DFT results

Within HSE06@PBE, a (1 0 0)-oriented surface of IrSbTe [Pca2$_1$, #29] (9.6 Å thick layer) (remark: doubtful: the step to a band edge, which was taken from another method's bands, may not hold here) is found to have a calculated smallest valence-to-conduction band gap at the same k-point of 0.712 eV.
A 2D slab of Ga$_2$TeSe [P6$_3$mc, #186] (3-layer) was studied in PBE+D3, where its calculated smallest valence-to-conduction band gap at the same k-point equals 0.688 eV. As measured, GaTe0.5Se0.5 (alloy, monoclinic, C2/m) has a band gap of 1.8 eV (nanostructure, photoluminescence).
Within PBEsol, monoclinic NaOH [P21/m] is found to have a calculated smallest valence-to-conduction band gap at the same k-point of 3.014 eV.
A (10$\bar{1}$0)-oriented surface of Sr$_4$SSe$_3$ [R$\bar{3}$m, #166] (6.3 Å thick layer) was studied in PBEsol, where its calculated smallest valence-to-conduction band gap at the same k-point equals 1.235 eV.
Within LDA, a 2D slab of YOI [P4/nmm, #129] (2-layer) is found to have a calculated smallest valence-to-conduction band gap at the same k-point of 3.574 eV.
A (0 1 0)-oriented surface of SnGeTe$_2$ [Cm, #8] (4.3 Å thick layer) was studied in HSE06, where its calculated smallest valence-to-conduction band gap at the same k-point equals 1.060 eV.
The (100) surface of Si3GeSn2 [I-4m2] (8.3 Å film, hydrogen-capped) was studied in PBE, where its calculated smallest valence-to-conduction band gap at the same k-point equals 0.885 eV.
A (11$\bar{2}$0)-oriented surface of InGa$_4$As$_4$Sb [R3m, #160] (8.3 Å thick layer) was studied in HSEsol, where its calculated smallest valence-to-conduction band gap at the same k-point equals 1.661 eV.
Within PBE, a (1 1 0)-oriented surface of chalcopyrite CuGaS$_2$ [I$\bar{4}$2d, #122] (7.6 Å thick layer) is found to have a calculated smallest valence-to-conduction band gap at the same k-point of 1.265 eV. In experiments on bulk CuGaS2 (chalcopyrite, I-42d), the band gap is 2.43 eV.
A (10$\bar{1}$0)-oriented surface of Zn$_2$SSe [P6$_3$mc, #186] (3.4 Å thick layer) was studied in HSE06@PBE, where its calculated smallest valence-to-conduction band gap at the same k-point equals 3.344 eV.
A 2D slab of PbBr$_2$ [Cmce, #64] (4-layer) was studied in HSE06@PBE, where its calculated smallest valence-to-conduction band gap at the same k-point equals 3.441 eV. Experimentally, bulk PbBr2 (Pnma) has an optical gap of 3.93 eV (8 K, two-photon excitation spectroscopy).
Within r²SCAN, BAs [Fmm2, #42] is found to have a calculated smallest valence-to-conduction band gap at the same k-point of 0.883 eV. Experimentally, BAs (zinc blende, F-43m) has a smallest direct gap of 4.12 eV (300 K, spectroscopic ellipsometry).
A (10$\bar{1}$0)-oriented surface of wurtzite MgS [P6$_3$mc, #186] (3.5 Å thick layer) was studied in HSE06@PBE, where its calculated smallest valence-to-conduction band gap at the same k-point equals 4.784 eV.
The (11-20) surface of BaAg2S2 [P-3m1] (6.6 Å film) was studied in HSE06@PBE, where its calculated smallest valence-to-conduction band gap at the same k-point equals 2.139 eV.
Within HSE06, a (0 0 1)-oriented surface of GeSiO$_4$ [P$\bar{4}$2$_1$m, #113] (16.7 Å thick layer) is found to have a calculated smallest valence-to-conduction band gap at the same k-point of 2.762 eV.
A (1 0 0)-oriented surface of ZnCl$_2$ [Pna2$_1$, #33] (6.4 Å thick layer) was studied in HSE06@PBE, where its calculated smallest valence-to-conduction band gap at the same k-point equals 5.943 eV.
Within HSE06, the (100) surface of LiAg2Br3 [Cmmm] (8.4 Å film) is found to have a calculated smallest valence-to-conduction band gap at the same k-point of 3.262 eV.
Within HSE06@PBE, a (0 1 0)-oriented surface of InGaAlAs$_3$ [Imm2, #44] (8.3 Å thick layer) is found to have a calculated smallest valence-to-conduction band gap at the same k-point of 1.725 eV.
CuPt-ordered In2PAs [R3m] was studied in r²SCAN, where its calculated smallest valence-to-conduction band gap at the same k-point equals 0.473 eV.
wurtzite CdTe [P6$_3$mc, #186] was studied in GLLB-SC, where its calculated smallest valence-to-conduction band gap at the same k-point equals 1.271 eV. Measurements on CdTe (P63mc) find a band gap of 1.47 eV (film, UV-Vis absorption).
Within PBE, SiO$_2$ [I$\bar{4}$, #82] is found to have a calculated smallest valence-to-conduction band gap at the same k-point of 5.641 eV. Experiment gives SiO2 (P42/mnm) an optical gap of 8.75 eV (single crystal, 290 K, optical absorption threshold).
A 2D slab of 2H-SnS$_2$ [P$\bar{3}$m1, #164] (2-layer) was studied in PBE+D3(BJ), where its calculated smallest valence-to-conduction band gap at the same k-point equals 1.733 eV. Experimentally, bulk SnS2 (CdI2 type, P-3m1) has a smallest direct gap of 2.88 eV (single crystal, forbidden direct transitions, optical absorption).
A (0 1 0)-oriented surface of Sr$_3$As$_4$ [Fdd2, #43] (4.4 Å thick layer) was studied in HSE06@PBE, where its calculated smallest valence-to-conduction band gap at the same k-point equals 1.753 eV.
A (11$\bar{2}$0)-oriented surface of GaAlNP [P3m1, #156] (7.0 Å thick layer) was studied in HSEsol, where its calculated smallest valence-to-conduction band gap at the same k-point equals 2.103 eV.